Calculated properties

r2SCAN gives Ga in Cmcm (remark: without LO-TO splitting) a highest zone-center phonon frequency of 188 cm-1. As measured, Ga (Cmce) has a highest zone-centre phonon of 246 cm⁻¹ (Raman scattering).

LDA gives In5GaAs6 in P31m (on the lattice of In5GaP6) (remark: doubtful: the gap is so narrow that the bands may be crossed or inverted) a calculated band gap of 0.11 eV.

PBEsol predicts that ZrGe in Cmcm (biaxial ε∥ = -1.5%, (001) plane) has a lowest optical phonon at the zone centre (negative if imaginary) of 110.6 cm⁻¹.

HSE06 gives Cs2SrZnI2Br4 in I4/mmm a density of 4.224 g/cm³, a mean distance to the nearest neighbour of 2.990 Å, a lattice constant a of 7.962 Å, a lattice constant c of 12.31 Å and a mean distance from the Zn site to its 6 nearest neighbours of 2.717 Å.

GW (G0W0@PBE) gives ordered NaCd0.5Zn0.5F3 in Fm-3m a calculated band gap of 6.04 eV.

PBEsol+D3(BJ) gives Al3As2Sb in P31m a calculated band gap of 0.82 eV.

PET-OMAD-S (machine-learned potential) gives CsMgAs in P4/nmm a volume of 30.0 Å³/atom.

B1WC gives SnHgS2 in C2 a calculated smallest direct gap of 1.359 eV.

MACE-MPA-0 (machine-learned potential) predicts that Pb5Au2O8 in I4/mmm (constrained to the Ba5Au2O8 lattice) (remark: without LO-TO splitting) has a highest zone-center phonon frequency of 447 cm-1.

MACE-MPA-0 (machine-learned potential) gives ReAg8 in I4/mmm an elastic constant C44 of 56.00 GPa, a Poisson's ratio (Hill average) of 0.344, a longitudinal speed of sound in a polycrystal of 3.608 km/s, a transverse speed of sound in a polycrystal of 1.759 km/s and an elastic Debye temperature of 225.9 K.

LDA predicts that Ti4Ru3Ag in Pmmm has a calculated band gap of 0.00 eV.

r²SCAN+rVV10 gives HfZrO in P3m1 a volume of 15.5 Å³/atom.

PET-OMat-S (machine-learned potential) predicts that BeCd4S2Se3 in R3m (remark: without LO-TO splitting) has a highest zone-center phonon frequency of 536 cm-1.

r2SCAN predicts that MgH4O2Br2 in C2/m (constrained to the MgH4O2I2 lattice) has a static dielectric constant of 7.8.

PBEsol gives NbRhCu4 in F-43m a lowest optical phonon at the zone centre (negative if imaginary) of 98.09 cm⁻¹.

LDA gives Mg4Cd2Te3S3 in P1 a mean electron effective mass of 0.17 m_e.